1. CdZn2S3 [I-4m2]: PBEsol incompressibility 72 GPa
2. In2NP [P-4m2]: PBEsol incompressibility 91 GPa
3. zinc-blende beryllium sulfide [F-43m]: PET-OMAD-S (machine-learned potential) incompressibility 93 GPa [measured: bulk modulus = 105 GPa]
4. Rb4I3Br [Pm-3m]: optB88-vdW incompressibility 13 GPa
5. TiNbMoRh [F-43m]: r2SCAN incompressibility 216 GPa
6. IrCu [P4/mmm]: PBE incompressibility 228 GPa
7. Zn4SeO3 [P-43m]: PBEsol incompressibility 114 GPa
8. HInO2 [Pmn21]: PBEsol incompressibility 137 GPa